Calculated properties

Compound & Space group & System & Method & Remark & Result & observed \\
\hline
BiScLi$_{2}$S$_{4}$(010) slab & C2/m, #12 & 3.8 Å slab & SCAN & - & ionization potential (IP) 6.04 eV & - \\
In$_{3}$As$_{2}$Sb & I$\bar{4}$m2, #119 & tin atom occupying an antimony lattice site (Sn$_{Sb}$), 1 out of 5 & PBEsol & doubtful & total spin magnetic moment of the cell 0.479 μ_B; largest on-site spin moment 0.071 μ_B & - \\
alpha-PbO2-type silicon dioxide & - & - & PBEsol & - & atomic volume 7.7 A^3/atom & SiO2 (P3221): volume 12.55 Å³/atom (diffraction) \\
Bi$_{3}$Ba$_{2}$(010) slab & Immm, #71 & 7.8 Å slab & PBEsol & - & avg. NN distance r$_{NN}$ 3.288 Å; z$_{max}$ − z$_{min}$ of the slab's atomic positions 6.890 Å; shortest interatomic distance 3.004 Å & - \\
SnGe & P63mc & - & r2SCAN & - & atomic volume 28.8 A^3/atom & - \\
β-tin(100) slab & I4$_{1}$/amd, #141 & 8.7 Å slab & PBEsol & - & work function φ 4.23 eV & work function 4.4 eV ((100) face) \\
ordered W$_{0.5}$Mo$_{0.5}$Al$_{5}$ & P312, #149 & neutral missing aluminum atom (v$_{Al}$) (site 5 of 5), 36-atom host supercell, chemical potentials taken from the elemental phases & PET-OMAD-S (machine-learned potential) & - & defect formation enthalpy ΔH$_{f}$ 1.62 eV & - \\
Al$_{2}$CuMg & - & slab model of the (001) surface, ~11 Å thick, outermost Al replaced by Tl & PBEsol & - & density of states N(E) averaged over approximately E$_{F}$ ± 0.2 eV 0.459 states/eV per atom & - \\
Al$_{2}$GaInSe$_{6}$ & Pm, #6 & - & r²SCAN+D3(BJ) & doubtful: it includes the strain energy of another functional's geometry & ΔH$_{f}$ -0.79 eV per atom & - \\
ordered Cd$_{0.5}$Zn$_{0.5}$Te & P$\bar{4}$m2, #115 & neutral missing zinc atom (v$_{Zn}$), 32-atom host supercell, chemical potentials taken from the elemental phases & MACE-MPA-0 (machine-learned potential) & - & defect formation enthalpy ΔH$_{f}$ 1.31 eV & - \\
CdZnO2 & Cm & neutral Zn vacancy, under +3% of biaxial strain in the (10-10) plane (on the ordered crystal's own axes), 36-atom cell, from the pure elements & r2SCAN & - & defect formation enthalpy ΔH$_{f}$ 5.81 eV & - \\
Hf3Se5S & P31m & sheet, 2 layers & PBE0@PBE & - & computed band-gap energy 2.14 eV & - \\
Sb2Se3 & Pnma & sheet, 1 layer & PET-OMat-S+D3(BJ) (machine-learned potential) & - & energy of cleavage 0.53 J/m^2 & - \\
InBAl2Sb2P2 & Pmm2 & - & PBEsol & - & a-axis length 3.942 Å; unit cell dimension b 8.093 Å; unit-cell edge length c 5.725 Å; density ρ 4.410 g/cm³; avg. NN distance r$_{NN}$ 2.332 Å; average Sb nearest-neighbor distance 2.262 Å & - \\
GaZr$_{2}$ & I4/mcm, #140 & - & r2SCAN & - & a-axis length 6.705 Å; unit-cell edge length c 5.432 Å & a = 6.708, c = 5.437 Å (diffraction) \\
ordered Si$_{0.5}$Sn$_{0.25}$Ge$_{0.25}$(110) slab & P4/mmm, #123 & 5.4 Å slab & PBEsol & doubtful: it includes the strain energy of another functional's geometry & surface energy per unit area 0.46 J/m^2 & - \\